{"formula": "TaWIr2", "sg": "P4/mmm", "xc": "r²SCAN", "remark": "doubtful: it includes the strain energy of another functional's geometry", "heat of formation [eV atom⁻¹]": -0.47}
{"formula": "Mn3CuZn4", "sg": "Cmmm", "xc": "LAK", "calculated Eg [eV]": 0.00}
{"formula": "EuSmCuS3", "sg": "Pnma", "xc": "PBE+U", "heat of formation [eV atom⁻¹]": -1.92}
{"formula": "PtSe2 (platinum diselenide)", "sg": "P6_3/mmc", "xc": "vdW-DF-cx", "Fermi-level density of states [states/eV per atom]": 0.544, "energy difference ΔE with respect to the octahedral 1T phase [meV atom⁻¹]": 380.7}
{"formula": "NbWS2Se2", "sg": "P-6m2", "case": "under an applied pressure of 2 GPa", "xc": "rVV10", "DOS near EF (about ±0.2 eV) [states/eV per atom]": 0.498}
{"formula": "Ca2TiCoO6", "sg": "P4/mmm", "xc": "PET-OMat-S (machine-learned potential)", "cell volume per atom [Å^3/atom]": 11.1}
{"formula": "paraelectric LiNbO3", "sg": "R-3c", "case": "at 20 GPa", "xc": "DFT-LDA", "calculated Eg (direct) [eV]": 2.752, "lab value": "LiNbO3 (R3c) at ambient pressure: smallest direct gap = 3.8 eV (single crystal, optical absorption)"}
{"formula": "AlI3", "case": "sheet, +1% biaxial strain in its plane", "xc": "r²SCAN", "EA [eV]": 3.63}
{"formula": "CsBiF6", "sg": "R-3", "case": "+1% biaxial strain in the (0001) plane", "xc": "r²SCAN+rVV10", "calculated Eg (direct) [eV]": 3.389}
{"formula": "InP (indium phosphide)", "xc": "AM05", "Poisson's ratio from the Hill-averaged bulk and shear moduli": 0.283, "HV (empirical estimate) [GPa]": 4.967, "polycrystalline longitudinal elastic wave velocity vl [km/s]": 4.817, "transverse sound velocity vt of the polycrystalline aggregate [km/s]": 2.651, "θD^el [K]": 297.5, "lab value": "Poisson's ratio = 0.37 (zincblende, single crystal, 300 K, stress and strain within (111) plane, derived from measured elastic constants, ultrasound velocity), microindentation hardness = 435 kgf/mm², or 4.27 GPa, longitudinal speed of sound = 4.99 km/s, transverse speed of sound = 3.08 km/s, Debye temperature = 420 K (cubic, 300 K)"}
{"formula": "RuMnO4", "sg": "Pmmm", "case": "ε_biax = -3% in the (001) plane", "xc": "GGA-PBEsol", "cell volume per atom [Å^3/atom]": 9.3}
{"formula": "SnPt2S6", "sg": "P-3m1", "xc": "PBE+D3(BJ)", "remark": "without LO-TO splitting", "highest phonon wavenumber at q = 0 (without LO–TO splitting) [cm⁻¹]": 354}
{"formula": "Ti2CoPtSi2", "sg": "P2_1/m", "case": "under uniaxial strain of +3.6% in the [100] direction, other dimensions fixed", "xc": "GGA-PBE", "DOS near EF (about ±0.4 eV) [states/eV per atom]": 0.663}
{"formula": "NiBrI", "case": "2D sheet", "xc": "GGA-PBEsol", "remark": "without LO-TO splitting", "highest phonon wavenumber at q = 0 (without LO–TO splitting) [cm⁻¹]": 190}
{"formula": "TaNbO5", "sg": "Cm", "case": "-0.75% biaxial strain in the (001) plane", "xc": "r²SCAN", "average electron effective mass [m_0]": 0.80}
{"formula": "MgZnO2", "sg": "Pmma", "case": "ε_biax = -2% in the (100) plane", "xc": "PBE+D3(BJ)", "static dielectric constant": 22.7}
{"formula": "Ga3AlN4", "sg": "Amm2", "case": "under uniaxial strain of +2% in the [010] direction, other dimensions fixed", "xc": "GGA-PBEsol", "calculated Eg (direct) [eV]": 2.008, "lab value": "Ga3AlN4 (alloy, P63mc): band gap = 3.95 eV (film, 106 nm, 300 K, spectroscopic ellipsometry)"}
{"formula": "Al2PAs", "sg": "P3m1", "case": "+1.5% [11-20] uniaxial strain", "xc": "PET-OMat-S (machine-learned potential)", "cell volume per atom [Å^3/atom]": 22.3}
{"formula": "Zr2N2O", "sg": "I4/mmm", "xc": "WC", "remark": "doubtful: it includes the strain energy of another functional's geometry", "heat of formation [eV atom⁻¹]": -2.21}
{"formula": "TaNbCN", "sg": "P3m1", "case": "ε_biax = -1.2% in the (10-10) plane", "xc": "GGA-PBEsol", "cell volume per atom [Å^3/atom]": 13.2}
{"formula": "TiVO4", "sg": "I-4m2", "case": "ε_biax = +1.5% in the (001) plane", "xc": "MACE-MPA-0 (machine-learned potential)", "cell volume per atom [Å^3/atom]": 11.7}
{"formula": "AlB3N4", "sg": "Pmm2", "case": "under an applied pressure of 6 GPa", "xc": "HSE06@PBE", "calculated Eg (direct) [eV]": 4.351}
{"formula": "In2AlP3", "sg": "P-3m1", "case": "P3m1 chemical order, 33% hetero-pairs", "xc": "GGA-PBE", "heat of formation [eV atom⁻¹]": -0.09}
{"formula": "Li2TaNbS6", "sg": "R3", "xc": "GGA-PBE", "average electron effective mass [m_0]": 0.54}
{"formula": "Cu2MnGaSe4", "sg": "I-4", "case": "-1% uniaxial strain along [001]", "xc": "DFT-LDA", "calculated Eg [eV]": 0.00}
{"formula": "Zr2TiVSi4", "sg": "Pmm2", "case": "under an applied pressure of 9 GPa", "xc": "GGA-PBEsol", "DOS near EF (about ±0.2 eV) [states/eV per atom]": 0.493}
{"formula": "B2 WMo", "sg": "Pm-3m", "xc": "WC", "DOS near EF (about ±0.2 eV) [states/eV per atom]": 0.516}
{"formula": "CsLiMoS4", "sg": "F-43m", "xc": "GGA-PBEsol", "direction-averaged hole mass mh (harmonic mean) [m_0]": 1.183}
{"formula": "LuGa2AlS6", "sg": "R3", "case": "ε_biax = +3% in the (0001) plane", "xc": "HSE06@PBE", "calculated Eg (direct) [eV]": 1.829}
{"formula": "Sr2TiTaO6", "sg": "P4/mmm", "xc": "GGA-PBEsol", "heat of formation [eV atom⁻¹]": -3.17}
{"formula": "AlAs (aluminum arsenide)", "xc": "GGA-PBE", "direction-averaged optical dielectric constant": 9.588, "lab value": "electronic permittivity = 8.16 (300 K)"}
{"formula": "In3Al3Sb3PAs2", "sg": "Cm", "case": "under an applied pressure of 1.5 GPa", "xc": "CHGNet 0.3.0 (machine-learned potential)", "remark": "doubtful: it relaxed to a cell whose proportions differ from the given one's by over 8%", "cell volume per atom [Å^3/atom]": 27.4}